Calculated properties

Formula & Symmetry & System & Functional & Remark & Volume [Å³ per atom] & experimental value \\
\hline
tetragonal ordered CuSn$_{0.5}$Ge$_{0.5}$P$_2$ & I$\bar{4}$, no. 82 & - & PET-OMAD-S (machine-learned potential) & - & 19.5 & - \\
Ti2Se & P63/mmc & - & LDA & - & 16.5 & Ti2Se (Pnnm): volume = 16.46 Å³/atom (diffraction) \\
VFe & C2/c & - & GGA-PBEsol & - & 11.4 & VFe (Pm-3m): volume = 12.32 Å³/atom (diffraction) \\
L12 Pd$_3$Ti & - & (001)-plane biaxial strain: -1% & WC & - & 14.4 & unstrained Pd3Ti (Pm-3m): volume = 13.94 Å³/atom (diffraction) \\
NbAg2 & P6/mmm & - & vdW-DF & - & 18.3 & - \\
cubic strontium hexafluoroplumbate & Fm$\bar{3}$m, no. 225 & - & PET-MAD-S 1.6 (machine-learned potential) & - & 22.5 & SrPbF6 (P42/mmc): volume = 15.20 Å³/atom (diffraction) \\
rhombohedral Fe$_3$O$_6$V & R3, no. 146 & - & GGA-PBEsol & not the ground state & 9.8 & - \\
magnesium aluminum oxide spinel & - & +1.6% uniaxial strain parallel to [110] & GGA-PBEsol & - & 9.6 & unstrained MgAl2O4 (Fd-3m): volume = 9.45 Å³/atom (diffraction) \\
monoclinic PtS$_2$Se$_2$Sn & C2/m, no. 12 & - & r2SCAN+D3(BJ) & - & 23.2 & - \\
Zr2TiS3H3I3 & Cm & - & optPBE-vdW & - & 19.7 & - \\
Cd2Sn2S3Se & R3m & - & optB88-vdW & - & 24.2 & - \\
tetragonal AuInPd$_2$ & P4/mmm, no. 123 & - & LDA & - & 15.9 & - \\
rhombohedral KLaSSe & R3m, no. 160 & - & PBEsol+D3(BJ) & - & 28.4 & - \\
hexagonal AlAsCaO & P6$_3$mc, no. 186 & - & GGA-PBEsol & - & 18.4 & - \\
rhombohedral gallium(II) telluride & R$\bar{3}$m, no. 166 & +0.75% uniaxial strain parallel to [11$\bar{2}$0] & rVV10 & - & 31.8 & unstrained GaTe (C2/m): volume = 29.94 Å³/atom (diffraction) \\
monoclinic As$_3$PTe$_6$ & Pm, no. 6 & - & r2SCAN+D3(BJ) & - & 28.1 & - \\
monoclinic Hf$_3$Se$_4$Te$_2$ & C2/m, no. 12 & (100)-plane biaxial strain: -1.5% & HSE06+D3(BJ) & - & 25.0 & - \\
hexagonal GeHfPd & P6$_3$mc, no. 186 & - & LDA & - & 16.6 & - \\
MgVO3 & Cmcm & -2% uniaxial strain along [001] & r²SCAN & - & 13.7 & unstrained MgVO3 (Cmmm): volume = 13.88 Å³/atom (diffraction) \\
tetragonal RhTa & P4/mmm, no. 123 & - & r²SCAN & - & 15.6 & - \\
tetragonal CHfInSc$_2$ & P4/mmm, no. 123 & - & SCAN+rVV10 & - & 18.1 & - \\
monoclinic tetrachlorosilane & C2/c, no. 15 & external pressure of 3 GPa & HSE06+D3(BJ) & - & 22.7 & - \\
rhombohedral bismuth(III) telluride & - & external pressure of 1.5 GPa & PET-OMAD-S+D3(BJ) (machine-learned potential) & - & 30.6 & Bi2Te3 (R-3m) at ambient pressure: volume = 33.95 Å³/atom (diffraction) \\
rock-salt tantalum monocarbide & - & - & GGA-PBEsol & - & 11.0 & volume = 11.04 Å³/atom (diffraction) \\